First-principles data

According to DFT (PBE), the (001) surface of wulfenite (PbMoO4) [I41/a] (12.0 Å film) (remark: doubtful: it includes the strain energy of another functional's geometry) has a specific surface energy of 0.20 J/m^2.
At the DFT (PBEsol) level, La2In9Ga3 [Cm] (remark: doubtful) shows a density of states within about 0.4 eV of the Fermi energy of 0.240 states/eV per atom.
According to PW91, monoclinic In4Ga2PAs5 [Cm, #8] has a calculated Eg of 0.00 eV.
According to DFT (PBEsol), ZrGeSi [F222] has a V/N of 16.9 Å³/atom.
At the WC level, monoclinic Na5LiCl4Br2 [C2, #5] (remark: doubtful: it includes the strain energy of another functional's geometry) shows an enthalpy of formation of -1.77 eV/atom.
At the rev-vdW-DF2 level, 1T-hafnium(IV) sulfide [P-3m1, #164] shows an enthalpy of formation of -1.78 eV/atom.
At the DFT (PBEsol) level, rhombohedral InGaMgO4 [R3m, #160] shows a mass per unit volume of 5.542 g cm⁻³, an average nearest-neighbor distance ⟨dNN⟩ of 1.988 Å and a mean separation ⟨d⟩ between magnesium and its 4 closest neighbors of 1.984 Å.
According to PBE+D3(BJ), a 2D sheet of 1T-tantalum disulphide [P-3m1, #164] (2-layer-thick film) has a vacuum work function of 5.12 eV. As measured, TaS2 (P-3m1) has a work function of 5.2 eV.
According to DFT (PBEsol), tetragonal ThSiS [I4/mmm, #139] (remark: doubtful) has a density of states within about 0.4 eV of the Fermi energy of 0.219 states/eV per atom.
At the r2SCAN meta-GGA level, a neutral In-on-Li antisite in LiIn [Pm-3m] (32-atom cell, In-rich) shows an E_f of 0.41 eV.
At the PET-OMat-S (machine-learned potential) level, rhombohedral RuCuAl4(11-20) surface [R-3m, #166] (8.1 Å thick film) shows a specific surface energy of 1.31 J/m^2.
According to DFT (PBEsol), α-tungsten silicide(1 0 1) surface (8.9 Å thick film) has a specific surface energy of 2.43 J/m^2.
At the RPBE level, palladium (remark: doubtful) shows a density of states within about 0.4 eV of the Fermi energy of 1.606 states/eV per atom.
According to DFT (PBEsol), the (11-20) surface of In5P4Sb [R3m] (8.5 Å film) has an ionization potential of 5.03 eV.
According to GFN1-xTB (tight binding), the point defect Ga(Ge) in rhombohedral ordered Ge0.125Si0.875 [R3, #146] (1-in-4 replacement) has a density of states within about 0.4 eV of the Fermi energy of 0.281 states/eV per atom.
According to DFT (PBEsol), K3NaTeSeO8 [P3m1] has a highest Γ-point phonon frequency of the simulation cell of 871.8 cm^-1.